Task: estimate the HSE06 result for a freestanding sheet of Sb2Se2Te.
Answer: ionization potential 5.79 eV

Task: estimate the MACE-MPA-0 (machine-learned potential) result for Zr2GeSiO8 (I-4).
Answer: cell volume per atom 10.6 Å3/atom

Task: estimate the PBE+D3(BJ) result for a freestanding sheet of bismuth telluride (Bi2Te3) (bilayer, parallel stacking, Te over Te).
Answer: calculated energy band gap 0.80 eV

Q: What does PBE give for ordered CdSe0.5Te0.5 (P3m1)?
A: The cell volume per atom is 33.0 Å3/atom.

Task: estimate the optB88-vdW result for ruthenium zinc tin germanide (Ru4Zn2SnGe) (P4/mmm) (superlattice, 1/1 stacking).
Answer: ΔEf 0.12 eV/atom

Q: What does PBEsol give for SrCaFe2O4 (P4/mmm) (1 + 1 superlattice)?
A: The net magnetic moment μ is 0.73 μB/atom.

Q: What does MACE-MPA-0 (machine-learned potential) give for Cd2Pb2SSeTe2 (P1) (superlattice, 2/2 stacking)?
A: The Voigt–Reuss–Hill shear modulus is 10.91 GPa and the isotropic Young's modulus in the Voigt–Reuss–Hill (VRH) scheme is 28.68 GPa.

Task: estimate the LDA result for a freestanding sheet of Si (bilayer, 0° twist, Si at the hollow site).
Answer: WF 5.09 eV

Task: estimate the LDA result for a freestanding sheet of NbNBr (bilayer, 180° twist, Br on top of Br).
Answer: calculated energy band gap 0.00 eV

Q: What does r2SCAN+rVV10 give for a freestanding sheet of BN (bilayer, parallel stacking, N over B)?
A: The interlayer binding energy of the bilayer is 0.320 J/m².

Task: estimate the PBE result for a freestanding sheet of platinum selenide (PtSe2) (2L, θ = 0°, Se aligned over a deeper Se atom).
Answer: conduction band minimum below the vacuum level 4.45 eV

Q: What does PBEsol give for the Ni-Mn compound NiMn (P-6m2) (remark: doubtful)?
A: The density is 9.189 g/cm3, the mean NN distance is 2.435 Å, the lattice constant a is 2.435 Å, the length of lattice vector c is 4.000 Å and the average distance between Mn and its 12 nearest neighbours is 2.440 Å.

Q: What does PBEsol give for MnFeW2Si4 (Pmc21) (2 + 2 superlattice)?
A: The density is 9.411 g/cm3, the mean NN distance is 2.394 Å, the lattice constant a is 3.925 Å, the b lattice parameter is 6.141 Å, the length of lattice vector c is 8.650 Å and the average distance between Mn and its 7 nearest neighbours is 2.486 Å.

Task: estimate the PBE result for rock-salt ScN.
Answer: bulk modulus 199 GPa
In the lab, it shows a bulk modulus of 221 GPa (powder, synchrotron XRD in a diamond anvil cell to 53.9 GPa).

Task: estimate the PBE result for ordered Al0.5Ga0.5N (Pmm2) (superlattice, 3/3 stacking).
Answer: cell volume per atom 11.2 Å3/atom

Q: What does PBEsol give for ordered Ti0.5Zr0.5N (C2/m)?
A: The DOS near EF (about ±0.4 eV) is 0.407 states/eV per atom.

Task: estimate the HSE06@PBE result for a freestanding sheet of GeSe (bilayer, 180° twist, Ge above a hollow site) (remark: doubtful).
Answer: conduction band minimum below the vacuum level 4.19 eV

Task: estimate the LDA result for Ta2Nb2Si3Ge (Pm).
Answer: calculated energy band gap 0.00 eV

Q: What does LDA give for a freestanding sheet of vanadium telluride (VTe2) (bilayer, 180° twist, Te on top of V)?
A: The net magnetic moment μ is 0.26 μB/atom.

Q: What does PET-MAD-S 1.6 (machine-learned potential) give for MgZnSSe (Pm) (2 + 2 superlattice)?
A: The cell volume per atom is 22.8 Å3/atom.

Q: What does PBE give for Fe2CoPt3NiRh (Pmm2) (superlattice, 1/1 stacking)?
A: The cell volume per atom is 13.5 Å3/atom.

Q: What does rSCAN give for PdPtGeSi (Pm) (superlattice, 1/1 stacking) (remark: doubtful: it includes the strain energy of another functional's geometry)?
A: The ΔEf is -0.50 eV/atom.

Q: What does r2SCAN give for HfSnGeSiO8 (Cmmm) (superlattice, 2/2 stacking)?
A: The conduction-band effective mass is 0.38 m₀.

Task: estimate the MACE-MPA-0 (machine-learned potential) result for RuPtNi2Si2Ge2 (Pm) (superlattice, 1/1 stacking).
Answer: cell volume per atom 14.2 Å3/atom

Q: What does PBE give for the Ti-Fe-Ni-Sn compound Ti2FeNiSn2 (P-4m2) (superlattice, 2/2 stacking)?
A: The density is 6.917 g/cm3, the mean NN distance is 2.588 Å, the lattice constant a is 4.233 Å, the length of lattice vector c is 12.00 Å, the average distance between Fe and its 8 nearest neighbours is 2.599 Å and the average distance between Ni and its 8 nearest neighbours is 2.589 Å.

Task: estimate the HSE06@PBE result for a freestanding sheet of gallium telluride (GaTe) (bilayer, 180° twist, Te on top of Ga).
Answer: calculated direct gap Eg,dir 1.947 eV

Q: What does PBEsol give for AgGaSeTe (P3m1)?
A: The lattice constant a is 3.839 Å, the length of lattice vector c is 6.869 Å, the density is 7.277 g/cm3, the mean NN distance is 2.753 Å and the average distance between Se and its 6 nearest neighbours is 2.739 Å.

Q: What does PBE give for the V-W compound VW (P4/mmm) (superlattice, 3/3 stacking)?
A: The cell volume per atom is 14.8 Å3/atom.

Task: estimate the LDA result for ZrRu3C (Pm-3m).
Answer: DOS near EF (about ±0.4 eV) 0.354 states/eV per atom

Task: estimate the vdW-DF result for chromium molybdenum nitride (CrMoN2) (P3m1) (superlattice, 2/2 stacking).
Answer: calculated energy band gap 0.00 eV

Task: estimate the PBE0@PBE result for a sheet of BiSbSe2Te.
Answer: calculated energy band gap 1.99 eV

Q: What does revTPSS give for Mn2Ni2SeSTe2 (P3m1) (superlattice, 1/1 stacking) (remark: doubtful: it includes the strain energy of another functional's geometry)?
A: The ΔEf is -0.23 eV/atom.